DFT results

NaAlH4 (C2) was studied in GGA-PBE, where its density equals 1.09 g/cm³ and its cohesive energy equals 2.39 eV/atom. Measurements on NaAlH4 (phase not stated) find a density of 1.28 g/cm³ (experimental density, tetragonal).

Within PBE0, SrCa2WO6 (Pc) is found to have a calculated least direct gap of 5.66 eV, a calculated band gap with spin-orbit coupling of 5.49 eV and a density of 5.57 g/cm³.

Within r2SCAN+D4, gamma-Ag3SI is found to have a density of 6.92 g/cm³ and an energy above competing phases of 24 meV/atom. Experiment gives Ag3SI (β, Pm-3m) a density of 6.86 g/cm³ (single crystal, measured density).

Within r2SCAN+rVV10, PbHgF6 (R-3) is found to have a density of 7.09 g/cm³ and a cohesive energy of 3.07 eV/atom.

LiFe3Cr2O8 (Imm2) was studied in r2SCAN+U, where its net magnetic moment equals 0.4 μB per atom. Experiment gives Li0.5Fe1.5CrO4 (alloy, spinel) a saturation moment per atom of 0.12 μB (0 K).

Within r²SCAN, K2LiFeO4 (C2) is found to have a density of 2.93 g/cm³, an energy above competing phases of 42 meV/atom and a cohesive energy of 4.08 eV/atom.

Within r2SCANh, LiBaSb (P63/mmc) is found to have a net magnetic moment of 0.0 μB per atom.

GeAs4Te7 (C2/m) was studied in optB86b-vdW, where its net magnetic moment equals 0.0 μB per atom.

Sr4Cd3Si5 (P-6m2) was studied in r²SCAN, where its density equals 4.41 g/cm³, its energy above competing phases equals 47 meV/atom, its cohesive energy equals 3.20 eV/atom and its states at Fermi level equals 0.23 per eV per atom.

Cs6RbTlO4 (P3m1) was studied in r2SCAN+rVV10, where its shear modulus equals 6 GPa and its Young's modulus equals 15 GPa.

Within GGA-PBE, GdNi (P6_3/mmc) is found to have a density of 8.17 g/cm³, a cohesive energy of 4.35 eV/atom and a states at Fermi level of 0.78 per eV per atom. Experiment gives GdNi (CrB type, Cmcm) a density of 8705 kg/m³, or 8.705 g/cm³ (polycrystal).

LiZnP (F-43m) was studied in HSEsol, where its net magnetic moment equals 0.0 μB per atom.

Ag2S4O13 (P1) was studied in r2SCAN+rVV10, where its density equals 3.62 g/cm³, its energy above competing phases equals 8 meV/atom and its cohesive energy equals 4.06 eV/atom.

Within r2SCAN+rVV10, NiCo2FeSe8 (P-1) is found to have a density of 7.10 g/cm³, an energy above competing phases of 16 meV/atom, a cohesive energy of 3.79 eV/atom and a states at Fermi level of 0.25 per eV per atom.

Within PBEsol+DMFT at 600 K, paramagnetic, MnHAsO3 (P21) (double counting: following, kelvin: 600) is found to have a gap of the paramagnet by DMFT of 4.6 eV, a paramagnet's largest lasting local moment along one axis by DMFT of 4.8 μB and a largest instantaneous local moment along one axis by DMFT of 4.86 μB.

Ag5(HF2)2F8 (C2/m) was studied in r²SCAN (remark: the magnetic order is undecided), where its net magnetic moment equals 0.1 μB per atom.

HgSeS2 (C2) was studied in r2SCAN+rVV10 (remark: the crystal is unstable), where its energy given off on taking up O2 equals 3.42 eV per molecule.

Within GGA-PBE, VCr2Si6 (I4/mmm) is found to have a formation energy of -0.4 eV per atom.

monoclinic Dy2O3 was studied in HSE, where its formation energy equals -3.7 eV per atom. When Dy2O3 (Ia-3) is measured, the formation enthalpy is -1863.1 kJ/mol (298 K).

Within r2SCAN+rVV10, Tl5Tm2Bi3Te10 (C2/m) is found to have a density of 7.91 g/cm³ and an energy above competing phases of 5 meV/atom.

TiO2 (I4/mmm) was studied in HSE, where its calculated band gap equals 4.4 eV. When TiO2 (anatase, I41/amd) is measured, the band gap is 3.2 eV.

Within PET-OMAD, quasi-harmonic to first order (on a structure that the potential relaxed and DFT didn't), NbO (Pm-3m) is found to have a mean linear thermal expansion at 300 K by a learned potential of 5.6 10⁻⁶/K, a mean linear thermal expansion from 300 to 1000 K by a learned potential of 6.7 10⁻⁶/K, a mean Grüneisen parameter at 300 K by a learned potential of 1.41, a thermal expansion along a at 300 K by a learned potential of 5.6 10⁻⁶/K, a thermal expansion along b at 300 K by a learned potential of 5.6 10⁻⁶/K and a thermal expansion along c at 300 K by a learned potential of 5.6 10⁻⁶/K. As measured, it has a linear thermal expansion coefficient of 4.8 10⁻⁶/K (295 to 1123 K, quoted in a table).

RbBaBO3 (C2/m) was studied in r²SCAN, where its net magnetic moment equals 0.0 μB per atom.

Li2SrGe (Pmmn) was studied in GGA-PBE, where its formation energy equals -0.4 eV per atom.